DFT results

Compound & Symmetry & Theory & Result & experimental value \\
\hline
rock-salt silver(I) chloride & Fm-3m & B3LYP & rigidity modulus μ of the isotropic aggregate 7.63 GPa; tensile modulus (isotropic) 21.4 GPa; aggregate Poisson's ratio 0.404; c11 45.1 GPa; c12 33.4 GPa; c13 33.4 GPa & shear modulus 8.1 GPa (rock salt, 300 K, Hill average of single-crystal constants, ultrasonic pulse), Young's modulus 20 GPa, Poisson's ratio 0.41 (cerargyrite), C11 60 GPa (single crystal, 298 K), C12 36 GPa (single crystal, 298 K) \\
Ba2YGaTe5 & Cmc21 & r2SCAN+D3 & heat of formation -1.56 eV/atom & - \\
rock-salt ytterbium(II) sulfide & - & vdW-DF-cx & incompressibility 70 GPa & bulk modulus 72 GPa (powder, high-pressure X-ray diffraction) \\
zinc-blende ZnSe & - & optB86b-vdW & length of lattice vector a 5.691 angstrom & a = 5.669 Å (cubic) \\